{"formula": "TiMoN2", "sg": "P6_3/mmc, hexagonal", "case": "at 4 GPa", "xc": "r2SCAN", "density of states within about 0.2 eV of the Fermi level [states/eV per atom]": 0.591}
{"formula": "Mg2CdPb", "sg": "F-43m, cubic", "xc": "PBE+D3(BJ)", "density of states within about 0.2 eV of the Fermi level [states/eV per atom]": 0.400}
{"formula": "K5NBr2", "sg": "P4/mmm, tetragonal", "xc": "PBE", "volume [Å³ per atom]": 35}
{"formula": "indium phosphate (InPO4)", "sg": "P3_121, trigonal", "case": "+1.5% shear strain between [1-100] and [11-20]", "xc": "r2SCAN", "energy relative to the unstrained cell [meV/atom]": 0.096, "shear stress [GPa]": 0.107}
{"formula": "MgZn2O3", "sg": "C2/m, monoclinic", "case": "C2/m order with 50% unlike pairs", "xc": "HSE06@PBE", "theoretical band gap [eV]": 3.5, "observed": "MgZn2O3 (alloy, P63mc): band gap = 3.99 eV (film, optical transmission)"}
{"formula": "K2TaNbS6", "sg": "P4/m, tetragonal", "case": "at 6 GPa", "xc": "PBE", "volume [Å³ per atom]": 21}
{"formula": "Y2PTe2O", "sg": "P-3m1, trigonal", "xc": "PBE", "density of states within about 0.2 eV of the Fermi level [states/eV per atom]": 0.574}
{"formula": "PdNiTe4", "sg": "P2/m, monoclinic", "xc": "PBE+D3(BJ)", "shortest distance from Pd to its first shell of neighbours [Å]": 2.698, "longest distance from Pd to its first shell of neighbours [Å]": 2.699}